First-principles data

* ZrPd8 in I4/mmm: SevenNet-l3i5 (machine-learned potential) (remark: without LO-TO splitting) highest phonon wavenumber at q = 0 (without LO–TO splitting) 190 cm^-1
* CFN in I4mm, external pressure of 4 GPa: PET-OMAD-S+D3(BJ) (machine-learned potential) (remark: without LO-TO splitting) highest phonon wavenumber at q = 0 (without LO–TO splitting) 2376 cm^-1
* Cs3Ag3As2 in R-3m: MACE-MPA-0 (machine-learned potential) (remark: without LO-TO splitting) highest phonon wavenumber at q = 0 (without LO–TO splitting) 228 cm^-1
* FeNi7B4 in Cmm2: PET-OMat-S (machine-learned potential) (remark: without LO-TO splitting) highest phonon wavenumber at q = 0 (without LO–TO splitting) 555 cm^-1
* BiSbTe in P4/nmm: r2SCAN meta-GGA (remark: without LO-TO splitting) highest phonon wavenumber at q = 0 (without LO–TO splitting) 97 cm^-1
* C18H14O2Se2 in P-1, at 1 GPa: r2SCAN+D3(BJ) (remark: without LO-TO splitting) highest phonon wavenumber at q = 0 (without LO–TO splitting) 3196 cm^-1
* ordered ZnS0.2Te0.8 in I-4: SevenNet-0 (machine-learned potential) (remark: without LO-TO splitting) highest phonon wavenumber at q = 0 (without LO–TO splitting) 225 cm^-1
* CO2 in Pbcn, external pressure of 4 GPa: vdW-DF3-opt2 (remark: without LO-TO splitting) highest phonon wavenumber at q = 0 (without LO–TO splitting) 2364 cm^-1; vs observed: CO2 (alpha-CO2 (cubic), Pa-3): highest zone-centre phonon 2344 cm⁻¹ (film, 65 K, infrared transmission spectroscopy)
* Be2HgZn2Te5 in I-4m2: PET-MAD-S 1.6+D3(BJ) (machine-learned potential) (remark: without LO-TO splitting) highest phonon wavenumber at q = 0 (without LO–TO splitting) 470 cm^-1
* Ca2MnZnO2SeS in P3m1: MACE-MPA-0 (machine-learned potential) (remark: without LO-TO splitting) highest phonon wavenumber at q = 0 (without LO–TO splitting) 567 cm^-1
* TlIBr6 in R-3m: SevenNet-l3i5 (machine-learned potential) (remark: without LO-TO splitting) highest phonon wavenumber at q = 0 (without LO–TO splitting) 147 cm^-1
* VIrCoNi in Pmmm: DFT-LDA (remark: without LO-TO splitting) highest phonon wavenumber at q = 0 (without LO–TO splitting) 262 cm^-1